Simulation summary

Zr3TiO8 in #121, Nb_Zr defect (8-fold site), 1/12 substitution / PBEsol (remark: doubtful: two programs disagree under PBEsol) / max. atomic spin moment m_s 0.664 Bohr magnetons
Ta2Nb3N5 in #187, C_N defect (next to 3 Nb and 3 Ta), 6.67% C doping / PBEsol (remark: doubtful) / near-Fermi-level density of states (DOS, window half-width ≈ 0.4 eV) 0.183 states/eV per atom
HfSnO4 in P-421m, (100) surface, 7.3 Å film / PBE / mean nearest-neighbor separation 2.020 angstrom / geometric slab thickness excluding atomic radii 6.910 angstrom / shortest interatomic distance d_min 1.984 angstrom
Ni4AgCuSb2 in #123 / PBE / near-Fermi-level density of states (DOS, window half-width ≈ 0.4 eV) 0.545 states/eV per atom
Ga2AlAsSb2, slab model of the (010) surface, thickness ≈ 9 Å, indexed as {100} in the underlying tetragonal cell / HSE06@PBE / calculated band gap 1.31 eV
MgCdIn4O8 in #216 / PBEsol / direction-averaged optical dielectric constant 4.466
K2Na3Cl5 in #139, (100) facet, film thickness 6.3 Å / r2SCAN / specific surface energy 0.30 J m-2
FeAsS in #14, (010) facet, film thickness 14.0 Å / PBEsol (remark: doubtful) / electron affinity 4.74 eV
NiFe in #12, (100) facet, film thickness 8.1 Å / PBEsol / mean nearest-neighbor separation 2.431 angstrom / geometric slab thickness excluding atomic radii 6.021 angstrom / shortest interatomic distance d_min 2.422 angstrom
Sn2SeTe in #166, Se_i (q = 0) defect, periodic cell with 28 atoms / PBE / calculated occupied-unoccupied gap 0.000 eV
Ta6CN2 in #162 / r2SCAN / cell parameter a 5.331 angstrom / c 4.933 angstrom / mass per unit volume 15.40 g/cm^3 / mean nearest-neighbor separation 2.162 angstrom / mean Ta–neighbor distance (3 nearest neighbors) 2.165 angstrom
KNaLa2Ti4O12 in #44 / PBE0 / calculated band gap 4.34 eV
InGaAl2O6 in R3, Zn substituting for Ga, 1 in 4 / PET-OMat-S (machine-learned potential) / energy of substitution 1.91 eV
AgPb3 in #225 / PBE / mean atomic volume 28.4 Å^3/atom
CdZnAsI in R3m / PBEsol (remark: doubtful) / Voigt–Reuss–Hill shear modulus 6.76 GPa / modulus of elasticity (Hill average) 18.84 GPa / elastic stiffness c11 59.18 GPa / elastic stiffness c12 49.23 GPa / elastic stiffness c13 11.53 GPa / elastic stiffness c33 33.23 GPa
α-SrSi2 / PBEsol / formation energy per atom -0.42 eV per atom; vs expt.: SrSi2 (I41/amd): formation enthalpy -120.9 kJ/mol (298 K, Knudsen effusion mass spectrometry and weight loss)